DFT results

- 3R-LaCuO2: HSE06 theoretical largest eigenvalue gap in the neighborhood of the Fermi level 3.935 eV, theoretical gap between the highest occupied and lowest unoccupied levels 3.935 eV
- CdZn3S3Se (space group Pma2): HSE12s theoretical largest eigenvalue gap in the neighborhood of the Fermi level 2.761 eV, theoretical gap between the highest occupied and lowest unoccupied levels 2.761 eV
- Al3B5P5As3 (space group No. 156): HSE06 theoretical largest eigenvalue gap in the neighborhood of the Fermi level 0.331 eV, theoretical gap between the highest occupied and lowest unoccupied levels 0.331 eV
- tungstenite (tungsten disulfide) (space group No. 194): DD-RSH-CAM theoretical largest eigenvalue gap in the neighborhood of the Fermi level 1.615 eV, theoretical gap between the highest occupied and lowest unoccupied levels 1.615 eV; vs experiment: band gap = 1.38 eV
- CaSbO4 (space group No. 2), point defect F_O (site 2 of 4), 1 of 16 replaced: GW (G0W0 from r2SCAN) (remark: doubtful) theoretical largest eigenvalue gap in the neighborhood of the Fermi level 2.051 eV
- Sr2PdTeO6 (space group C2/m), Se substituting for Te, 16.7% Se: HSE06 theoretical largest eigenvalue gap in the neighborhood of the Fermi level 3.112 eV, theoretical gap between the highest occupied and lowest unoccupied levels 3.112 eV
- NbSeI3 (space group No. 15): HISS theoretical largest eigenvalue gap in the neighborhood of the Fermi level 1.927 eV, theoretical gap between the highest occupied and lowest unoccupied levels 1.927 eV
- LiNbO3-type MgTiO3 (space group R3c): LDA+U theoretical largest eigenvalue gap in the neighborhood of the Fermi level 3.695 eV, theoretical gap between the highest occupied and lowest unoccupied levels 3.695 eV; vs experiment: MgTiO3 (R-3): band gap = 3.7 eV (298 K)
- In4Ga3AlAs8 (space group No. 6), point defect V_In^× (site 1 of 4), 32-atom supercell: HSE06 theoretical largest eigenvalue gap in the neighborhood of the Fermi level 0.416 eV, theoretical gap between the highest occupied and lowest unoccupied levels 0.000 eV
- MgCdZnSe3 (space group No. 8): HISS theoretical largest eigenvalue gap in the neighborhood of the Fermi level 2.807 eV, theoretical gap between the highest occupied and lowest unoccupied levels 2.807 eV
- BeZn3Se4 (space group No. 160), point defect Cl_Se (site 4 of 4), 1 of 16 replaced: r2SCAN theoretical largest eigenvalue gap in the neighborhood of the Fermi level 1.904 eV, theoretical gap between the highest occupied and lowest unoccupied levels 0.000 eV
- sodium triniobate (space group No. 72): LAK theoretical largest eigenvalue gap in the neighborhood of the Fermi level 2.893 eV, theoretical gap between the highest occupied and lowest unoccupied levels 2.893 eV
- tetragonal perovskite BTO: ωB97X theoretical largest eigenvalue gap in the neighborhood of the Fermi level 8.334 eV, theoretical gap between the highest occupied and lowest unoccupied levels 8.334 eV; vs experiment: band gap = 3.2 eV (tetragonal)
- Cu2HgSiS2Te2 (space group No. 5), point defect Br_S, 1 of 8 replaced: HSE06 theoretical largest eigenvalue gap in the neighborhood of the Fermi level 0.904 eV, theoretical gap between the highest occupied and lowest unoccupied levels 0.000 eV
- t-zirconium dioxide, point defect Cd_Zr, 1 of 16 replaced: r2SCANh theoretical largest eigenvalue gap in the neighborhood of the Fermi level 4.628 eV, theoretical gap between the highest occupied and lowest unoccupied levels 0.000 eV, total spin moment m_s of the cell 2 μB, maximum local spin moment 0.234 μB; vs experiment: undoped ZrO2 (tetragonal, P42/nmc): band gap = 5.8 eV
- Zn7S4Se3 (space group No. 146): HSE06 theoretical largest eigenvalue gap in the neighborhood of the Fermi level 2.823 eV, theoretical gap between the highest occupied and lowest unoccupied levels 2.823 eV